Experimentally, unstrained LiAlO2 (P41212) has a volume of 10.52 Å³/atom (diffraction). We ran GGA-PBEsol on α-LiAlO2 in R-3m (-4.5% uniaxial strain along [0001]) and found that its volume per atom is 8 Å3/atom.